compound	symmetry	functional	result	measured
ClFO6Sc2Te2	Pm, #6	DFT-PBEsol	transverse speed of sound in a polycrystal 2.053 km/s; elastic Debye temperature 265.3 K	-
tantalum hemicarbide (Ta2C)	P-31m, #162	DFT-HSE06	volume 13.7 Å³ per atom	Ta2C (P-3m1): volume = 13.77 Å³/atom (293 K, diffraction)